Simulation summary

- Th4B in Pm-3m: r2SCAN+rVV10 net magnetization 0.00 μB per atom
- Pa3Bi in I4/mmm: r2SCAN+rVV10 calculated energy gap 0.00 eV
- SrAl6 in Cmmm: GGA-PBEsol formation energy from the elements -0.09 eV per atom
- tetragonal TlTcO4: HSE calculated minimum direct band gap 3.24 eV
- Bi2CoAlO6 in R3: r2SCAN+U net magnetization 0.00 μB per atom
- CuGaO2 with 22% CuScO2, doped with 10^20.46 cm⁻³ Mg, grown at 630 °C with anion share 0.66 and copper share 1: VASP (PBEsol) log10(compensating charge concentration [cm^-3]) 15.42
- AcRu2B2 in Fddd: r²SCAN cell volume per atom 15.7 A^3/atom
- Cu2AlTeI3 in Cm: HSE06+D3 net magnetization 0.00 μB per atom
- KMn2O4 in C2/m: r2SCAN+U cell volume per atom 13.6 A^3/atom
- monoclinic SiAs: HSE06+D3 formation energy from the elements -0.09 eV per atom
- half-Heusler LuPtBi in F-43m: HSE calculated energy gap 0.00 eV
- HfSnO4 in Pmn21, (010) face: DD-RSH-CAM, with the vacuum from r2SCAN+rVV10 ionisation energy (DD-RSH-CAM) 10.16 eV, depth of the DD-RSH-CAM conduction band minimum below the vacuum level 4.74 eV
- BaBe2O3 in R3: diffusion Monte Carlo on cohesion (with LDA's fixed nodes, against r2SCAN+rVV10) diffusion Monte Carlo correction to the cohesive energy -0.32 eV per atom
- LaBe3N3 in Pm-3n, neutral N vacancy: r²SCAN vacancy-induced Δμ_tot 1 μ_B
- Tb2ThAl6 in P-3m1: r²SCAN formation energy from the elements -0.55 eV per atom
- AgCu2I3 in Imm2: r2SCAN+rVV10 volumetric mass density 5.86 g/cm³, decomposition energy ΔE_d (compound minus competing phases) 29 meV atom⁻¹, cohesion energy 2.82 eV per atom
- InSb at −0.3% strain: VASP (HSE06, coarse mesh) bimolecular recombination coefficient B 0.416 10⁻¹⁰ cm³/s, direct hole Auger coefficient Cp (log10) -26.25 cm⁶/s, energy offset of the lowest satellite valley (X or L) 0.682 eV
- HfN/AlN (14 ML)/GaN at −2.4% strain with In in channel layer 2: GGA-PBEsol (remark: planes in order from the GaN) carrier density per unit area 42.1 10¹²/cm², avg. barrier height 1.50 eV, smallest buckling amplitude among the nitride planes 0.59 Å, depth of the channel electron gas 3.52 Å, intersubband spacing 1.12 eV
- Mg3V5B12 in Pmm2: r²SCAN net magnetization 0.00 μB per atom
- BaCuAu in P63/mmc, (0001) face: r2SCAN+rVV10 E_surf 0.95 J/m^2
- MoP in P-6m2: GGA-PBE cell volume per atom 14.5 A^3/atom [observed: volume = 14.35 Å³/atom (diffraction)]
- GaP doped with 1 × 10¹⁷ cm⁻³ zinc at a strain of −0.18%: VASP (r2SCAN) E_B 58.5 meV, rms radial extent 2.09 nm, freeze-out temperature T_f 185 K
- LuTaOs2 in Fm-3m, (111) face: r²SCAN E_surf 2.85 J/m^2
- SiC: 4H-SiC with 2 N and 1 H added, and 3 C removed, in charge state +1, structure 9d64c2: our DFT code (PBEsol) energy relative to the starting structure -2.30 eV
- TiNbSi3Sb in Cmcm, (100) face: PET-MAD, on structures that it relaxed and DFT didn't (remark: on (100), nearest to Nb) ΔE‡(H2* dissociation, MLIP//MLIP) 0.18 eV, E_TS for H2 dissociation (relaxed and evaluated with an ML potential) -0.35 eV, MLIP energy of adjacent coadsorbed H2 fragments (MLIP-relaxed structures) -1.16 eV
- GaP, doped with 10^16.8 cm⁻³ Zn, grown at 620 °C with anion share 0.8: VASP (PBEsol) log₁₀(p/cm⁻³) 16.78, acceptor ionisation energy 0.0404 eV, supersaturation Δμ -0.872 eV
- La2GdAcO6 in Pm: r²SCAN cell volume per atom 16.4 A^3/atom
- CdBeO2 in Pna21: G0W0@r2SCAN calculated G₀W₀ quasiparticle band gap 3.38 eV
- GaP/Si with an anion-terminated interface at +1% strain: GGA-PBEsol absolute value of the barrier strain 0.926 %
- GaSb grown in a hydrogen ambient (10^−3 bar, 520 °C, anion share 0) with Ge at a doping level of 10^20.45 cm⁻³ and given a post-growth anneal at 350 °C: HSE (33% exact exchange) defect energies in mass action (remark: in holes, at the solubility limit) log10 of the doping limit per cubic centimeter 20.13
- crystal of CuGaO2 with magnesium doping of 10^19.6 per cm³, thermally annealed at 550 °C following 600 °C growth at anion share 1 and copper share 0 under hydrogen at 10^−0.5 bar: VASP (PBEsol) (remark: hydrogen from H2 or its compound with the anion, whichever gives it the lower chemical potential) log₁₀(p/cm⁻³) 19.73, acceptor ionisation energy 0.452 eV
- Si: silicon with 2 Cu and 1 H added, in charge state −1, structure 42ad94: our DFT code (PBEsol) energy relative to the starting structure -0.02 eV